{"formula": "monoclinic As₂Te₃", "xc": "GGA-PBEsol", "C33 [GPa]": 51.2, "C44 [GPa]": 45.8, "C66 [GPa]": 16.7}
{"formula": "cubic S₂Zn", "sg": "Pa3̄, #205", "case": "structure relaxed at the r²SCAN level", "xc": "HSE06 hybrid DFT", "computed direct gap Eg^dir [eV]": 2.86}
{"formula": "antifluorite Li₂Se", "measured": "formation enthalpy = -417 kJ/mol, or -1.44 eV/atom (CaF2 structure (C1), 298 K)", "xc": "RPBE", "E_f [eV atom⁻¹]": -1.22}
{"formula": "rock-salt CdO", "measured": "volume = 12.95 Å³/atom (diffraction)", "xc": "revPBE", "average volume per atom [Å^3/atom]": 13.9}
{"formula": "NaCl-type LaS", "xc": "HSE06 hybrid DFT", "remark": "the same as without the splitting, since it is a metal in HSE06", "frequency of the highest optical mode at Γ with LO–TO splitting [cm^-1]": 264}
{"formula": "wakefieldite (O₄VY)", "case": "structure relaxed at the r²SCAN level", "xc": "r2SCAN with independent particles and r2SCAN's gap", "high-frequency dielectric constant": 4.56}
{"formula": "ferberite (FeWO4)", "sg": "P2/c", "xc": "HSE06, corrected for spin-orbit coupling", "computed Eg [eV]": 2.37}
{"formula": "AgInTe2", "sg": "I-42d", "measured": "formation enthalpy = -123 kJ/mol", "xc": "HSE06+D3", "E_f [eV atom⁻¹]": -0.30}
{"formula": "rhombohedral As₃Sn₄", "sg": "R3̄m, #166", "measured": "As3Sn4 (R3m): highest zone-centre phonon = 178 cm⁻¹ (single crystal, polarized Raman)", "xc": "GGA-PBE", "remark": "without LO-TO splitting", "maximum zone-center phonon frequency (no LO-TO splitting) [cm^-1]": 162}
{"formula": "chalcopyrite CdGeAs2", "sg": "I-42d", "measured": "formation enthalpy = -64.8 kJ/mol", "xc": "rVV10", "E_f [eV atom⁻¹]": -0.07}
{"formula": "inverse spinel Fe₂O₄Ti", "sg": "Imma, #74", "measured": "Fe2O4Ti (spinel, Fd-3m): saturation moment per atom = 0.0514 μB", "xc": "HSEsol", "magnetization M [μB/atom]": 0.00}
{"formula": "cubic HfMo₂", "sg": "Fd3̄m, #227", "measured": "volume = 17.93 Å³/atom (diffraction)", "xc": "PET-MAD (a learned potential that was trained on r2SCAN), at its own relaxed structure and not DFT's", "average volume per atom [Å^3/atom]": 17.8}
{"formula": "CdCl2-type I₂Ni", "sg": "R3̄m, #166", "xc": "PBEsol+U", "remark": "of the electrons alone, at long wavelengths, on the crystal relaxed again in that", "refractive index": 2.40, "birefringence magnitude": 0.341}
{"formula": "rhombohedral Na₃Li(SO₄)₂·6H₂O", "sg": "R3c, #161", "measured": "a = 8.44, c = 30.19 Å", "xc": "HSE06+D3", "cell length a [Å]": 8.332, "lattice constant c [Å]": 29.844}
{"formula": "tetragonal Ba₂NbO₆Tb", "sg": "I4/m, #87", "measured": "Ba(Tb0.5Nb0.5)O3 (alloy, perovskite): static permittivity = 39 (ceramic, at microwave frequencies)", "xc": "r2SCAN+D3", "static dielectric constant κ": 40.4}
{"formula": "tetragonal FHg", "sg": "I4/mmm, #139", "measured": "formation enthalpy = -1.276 eV/atom (298 K)", "xc": "vdW-DF-cx", "E_f [eV atom⁻¹]": -1.20}
{"formula": "tetragonal O₄TbV", "sg": "I4₁/amd, #141", "measured": "C11 = 240 GPa, C12 = 55 GPa", "xc": "GGA-PBE", "orientation-averaged shear modulus G [GPa]": 48.6, "effective isotropic Young modulus Y [GPa]": 129, "Poisson's ratio of a randomly oriented polycrystal": 0.330, "C11 [GPa]": 227, "C12 [GPa]": 43.0, "C13 [GPa]": 81.6}
{"formula": "LiNbO3-type LiO₃Ta", "measured": "a = 5.154, c = 13.783 Å (single crystal)", "xc": "B3LYP", "cell length a [Å]": 5.174, "lattice constant c [Å]": 13.910}
{"formula": "monoclinic Ga₂O₄Sr", "sg": "P2₁/c, #14", "xc": "PBE+D3", "remark": "of the electrons alone, at long wavelengths", "refractive index": 1.85, "birefringence magnitude": 0.0454}
{"formula": "cubic S₄TaTl₃", "sg": "I4̄3m, #217", "case": "at the r2SCAN+rVV10 geometry", "measured": "band gap = 2.7 eV (optical absorption edge)", "xc": "an optimally tuned hybrid with spin-orbit coupling", "computed direct gap Eg^dir [eV]": 3.19}
{"formula": "monoclinic B₄C", "sg": "Cm, #8", "xc": "GGA-PBE", "cell length a [Å]": 8.776, "unit-cell edge length b [Å]": 5.605}
{"formula": "η-AuSn₄", "sg": "Ccce, #68", "measured": "AuSn4 (Aea2): volume = 24.84 Å³/atom (diffraction)", "xc": "revPBE", "average volume per atom [Å^3/atom]": 26.9}
{"formula": "tetragonal Cu₂O₅S₂Sc₂Sr₃", "sg": "I4/mmm, #139", "measured": "volume = 15.42 Å³/atom (diffraction)", "xc": "r2SCAN meta-GGA", "average volume per atom [Å^3/atom]": 15.3}
{"formula": "hexagonal ClO₁₂P₃Pb₅", "sg": "P6₃/m, #176", "xc": "GGA-PBE", "high-frequency dielectric constant": 4.28}